Sn$_2$GePb$_5$ (space group Cmm2), (001) plane strained biaxially by +1% by HSE → calculated bandgap energy 0.0 eV
MnAl (manganese aluminum) (space group Pm$\bar{3}$m) by GGA-PBEsol → electronic DOS in a window of about ±0.2 eV centered on the Fermi energy 1.053 states/eV per atom, average v$_F$ 2.647 10⁵ m/s, spin polarization around the Fermi energy -83.28 %, largest local spin magnetic moment μ$_{spin}$ 1.849 μ_B [experiment: MnAl (τ, P4/mmm): ordered moment 1.94 μB (for Mn)]
Sc$_3$Zr$_2$TiCo$_6$ (space group Cmmm), (001) plane strained biaxially by +2.4% by r²SCAN (remark: doubtful; without LO-TO splitting) → highest-frequency Γ mode without LO–TO splitting 290 cm-1
Rb$_2$BaCd$_2$O$_4$ (space group C2/m) by LDA → atomic volume 20 Å³/atom
Ga5AlN5As (space group P3m1) by GGA-PBEsol → incompressibility 147 GPa
Ag$_2$CuAl$_3$ (space group Cmmm) by r2SCAN+rVV10 → calculated bandgap energy 0.0 eV
alpha-carbon monoxide (space group P2$_1$3), under an applied pressure of 1.5 GPa by LDA → atomic volume 15 Å³/atom
monoclinic HfO2 (space group P21/c) by DD-RSH-CAM → calculated smallest direct gap 6.754 eV [experiment: smallest direct gap 5.61 eV (monoclinic, powder, 300 K, diffuse reflectance)]
CsNaSe (space group P$\bar{6}$m2) by vdW-DF3-opt1 → calculated bandgap energy 1.6 eV
BaIrRhB$_2$ (space group I$\bar{4}$m2) by PET-OMat-S (machine-learned potential) (remark: without LO-TO splitting) → highest-frequency Γ mode without LO–TO splitting 560 cm-1
CdSnZn$_2$Te$_4$ (space group I$\bar{4}$) by PBEsol+D3(BJ) → directionally averaged hole effective mass (harmonic mean) 0.465 m_e
Ti2CuAl3 (space group P3m1) by GGA-PBEsol (remark: without LO-TO splitting) → highest-frequency Γ mode without LO–TO splitting 334 cm-1
ordered Cd$_{0.5}$Zn$_{0.5}$Te (space group Pmc2$_1$) by PET-OMat-S (machine-learned potential) → atomic volume 33 Å³/atom
Al$_3$BAs$_4$ (space group Pmm2) by SCAN → atomic volume 20 Å³/atom
ordered Mg$_{0.4}$Cd$_{0.6}$S$_{0.8}$Se$_{0.2}$ (space group R3m), (10$\bar{1}$0)-plane biaxial strain: +1.5%, cell clamped out of plane by TASK → calculated bandgap energy 2.6 eV
CuHg$_2$InSe$_4$ (space group I$\bar{4}$), (001) plane strained biaxially by +0.5% by SevenNet-0 (machine-learned potential) → strain energy 0.161 meV atom⁻¹, mean biaxial stress (tension positive) 0.184 GPa
CaCuTeF (space group P4/nmm) by SevenNet-0 (machine-learned potential) (remark: without LO-TO splitting) → highest-frequency Γ mode without LO–TO splitting 261 cm-1
thorite (thorium(IV) silicate) by r²SCAN → unit-cell parameter a 7.148 Å, length of lattice vector c 6.335 Å, mass density 6.652 g/cm3, mean NN distance 1.761 Å, mean separation ⟨d⟩ between thorium and its 8 closest neighbors 2.421 Å [experiment: a = 7.143, c = 6.327 Å (thorite (zircon type), 298 K, X-ray diffraction), density 6.7 g/cm³ (thorite)]
CsLaTe$_2$ (space group R3m), +2.4% uniaxial deformation along [11$\bar{2}$0] by r²SCAN → atomic volume 45 Å³/atom
Bi2O2Se (space group I4/mmm) by AM05 → calculated bandgap energy 0.4 eV
FePd$_2$Cu (space group P4/mmm), +1.5% uniaxial deformation along [001] by HSE (remark: doubtful: the cells may be in different spin or electronic states, so their differences needn't come from the stated change) → minimum optical phonon frequency ω$_{min}$ at the Γ point (imaginary modes negative) -134.2 cm-1
PtPdAg$_4$ (space group Pmmm) by vdW-DF3-opt1 → atomic volume 16 Å³/atom
Bi$_2$S$_3$ (bismuth sulphide) (space group R$\bar{3}$c) by r2SCAN+D4 → calculated smallest direct gap 1.586 eV [experiment: Bi2S3 (Pnma): smallest direct gap 1.7 eV (electrodeposited film)]
BaNb$_2$F$_6$ (space group P$\bar{3}$1m) by r²SCAN → atomic volume 15 Å³/atom